Calculated properties

We ran GW (G0W0@PBE) on ordered Sn<sub>0.25</sub>Ge<sub>0.25</sub>Si<sub>0.5</sub>O<sub>2</sub> (#6) (+2% biaxial strain in the (010) plane) and found that its calculated lowest direct bandgap is 3.751 eV. When MgGeN<sub>2</sub> (#156) (+3% biaxial strain in the (0001) plane, other dimensions held) is calculated with PBE0, the calculated lowest direct bandgap is 1.721 eV. When MgGeN2 (Pna21) is measured, the band gap is 4.28 eV (film, optical transmittance). We ran HSE06@PBE on ordered Al<sub>0.125</sub>In<sub>0.125</sub>Ga<sub>0.75</sub>P<sub>0.25</sub>As<sub>0.75</sub> (#8) (+1.5% shear strain between [100] and [010]) and found that its calculated lowest direct bandgap is 1.439 eV. We ran DFT (LDA) on HfZrO4 (Pc) (+2% biaxial strain in the (100) plane, other dimensions held) and found that its calculated lowest direct bandgap is 3.771 eV. When Cu2InGaS4 (I-4) (on the lattice of Cu2InGaSe4) is calculated with PBE+SOC (remark: doubtful: the gap is so narrow that the bands may be crossed or inverted), the calculated lowest direct bandgap is 0.032 eV. We ran HSE06@PBE on GaAl<sub>2</sub>Sb<sub>3</sub> (#156) (+1.2% uniaxial strain along [0001]) and found that its calculated lowest direct bandgap is 0.947 eV. When 4H-SiC (-3% uniaxial strain along [0001]) is calculated with GW (G0W0@PBE), the calculated lowest direct bandgap is 4.323 eV. When unstrained SiC (cubic, F-43m) is measured, the smallest direct gap is 6.0 eV (300 K). We ran B3LYP on CsSnIBr2 (P4/mmm) and found that its calculated lowest direct bandgap is 1.507 eV. As measured, CsSnIBr2 (alloy, Pm-3m) has a band gap of 1.65 eV (optical absorption onset). We ran DFT-PBE on Ta2VNbO10 (Amm2) (at 10 GPa) and found that its calculated lowest direct bandgap is 1.960 eV. When chalcopyrite AgGaSe<sub>2</sub> (+0.8% uniaxial strain along [100]) is calculated with revPBE+D3(BJ), the calculated lowest direct bandgap is 0.345 eV. As measured, unstrained AgGaSe2 (I-42d) has a band gap of 1.8 eV (powder, optical band gap). We ran HSE06@PBE on LiSrGaP<sub>2</sub> (#119) (-1% uniaxial strain along [110]) and found that its calculated lowest direct bandgap is 1.603 eV. When tetragonal perovskite PbTiO<sub>3</sub> (+1.6% biaxial strain in the (110) plane) is calculated with GW (G0W0@PBE), the calculated lowest direct bandgap is 4.018 eV. When Ge<sub>2</sub>Ta<sub>2</sub>O<sub>7</sub> (#227) (on the lattice of Sn2Ta2O7) is calculated with PBE0@PBE, the calculated lowest direct bandgap is 4.459 eV. We ran PBE+D3(BJ) on K5RbI6 (C2/m) and found that its calculated lowest direct bandgap is 4.054 eV. When ordered In<sub>0.5</sub>Ga<sub>0.5</sub>P (#156) (+1.6% biaxial strain in the (0001) plane, other dimensions held) is calculated with GW (G0W0@PBE), the calculated lowest direct bandgap is 1.063 eV. As measured, unstrained In0.5Ga0.5P (alloy, F-43m) has a band gap of 1.9 eV (298 K, direct, random alloy (disordered Ga/In)). We ran HSE06@PBE on CaZnO2 (R-3m) and found that its calculated lowest direct bandgap is 4.785 eV. We ran DFT-PBEsol on MgSiN2 (P3m1) and found that its calculated lowest direct bandgap is 1.551 eV. When MgSiN2 (Pna21) is measured, the smallest direct gap is 6.35 eV (film, optical transmittance). When Mg<sub>2</sub>TiGeO<sub>6</sub> (#146) (-1% biaxial strain in the (0001) plane) is calculated with hybrid DFT (HSE06), the calculated lowest direct bandgap is 5.208 eV. When α-quartz SiO<sub>2</sub> is calculated with HSE03, the calculated lowest direct bandgap is 7.740 eV. Experiment gives SiO2 (P42/mnm) an optical gap of 8.75 eV (single crystal, 290 K, optical absorption threshold). We ran DFT (r2SCAN) on GaSc<sub>3</sub>O<sub>6</sub> (#146) (+2% biaxial strain in the (0001) plane, other dimensions held) and found that its calculated lowest direct bandgap is 4.774 eV. When Li4SrSe2I2 (P4/mmm) is calculated with GW (G0W0@PBE), the calculated lowest direct bandgap is 3.851 eV. When In<sub>3</sub>GaAl<sub>2</sub>Sb<sub>6</sub> (#8) is calculated with HSE06@PBE, the calculated lowest direct bandgap is 0.674 eV. When CdHgSe2 (P3m1) is calculated with PBE0, the calculated lowest direct bandgap is 0.926 eV. We ran mBJ on ordered Ba<sub>0.5</sub>Sr<sub>0.5</sub>TiO<sub>3</sub> (#225) (+3% uniaxial strain along [111]) and found that its calculated lowest direct bandgap is 2.665 eV. Experimentally, Ba0.5Sr0.5TiO3 (alloy, Pm-3m) has a smallest direct gap of 3.96 eV (film, optical transmittance). We ran HSE06@PBE on an ultrathin sheet of ordered InSe<sub>0.75</sub>S<sub>0.25</sub> (+2% biaxial strain in its plane) and found that its calculated lowest direct bandgap is 1.830 eV. When C (Fd-3m) is calculated with GW (G0W0@PBE), the calculated lowest direct bandgap is 7.385 eV. As measured, it has a smallest direct gap of 7.4 eV (diamond, single crystal, 300 K, type IIa, optical). When Cs<sub>2</sub>PdCl<sub>6</sub> (#225) is calculated with DFT (r2SCAN), the calculated lowest direct bandgap is 1.640 eV. We ran PBEsol0 on Be3ZnTe4 (R3m) and found that its calculated lowest direct bandgap is 3.920 eV. We ran hybrid DFT (HSE06) on Ga4Se3S (P3m1) and found that its calculated lowest direct bandgap is 1.893 eV. When AgBr (#216) (+0.5% biaxial strain in the (001) plane) is calculated with HSE06@PBE, the calculated lowest direct bandgap is 2.403 eV. Experimentally, unstrained AgBr (phase not stated) has a smallest direct gap of 4.44 eV (4.2 K, exciton peak plus binding energy, optical absorption). When NaAu3S2 (C2/m) is calculated with DFT-PBE, the calculated lowest direct bandgap is 1.128 eV. When ordered GaP<sub>0.5</sub>As<sub>0.25</sub>Sb<sub>0.25</sub> (#25) (+2% biaxial strain in the (100) plane) is calculated with r²SCAN0, the calculated lowest direct bandgap is 1.559 eV.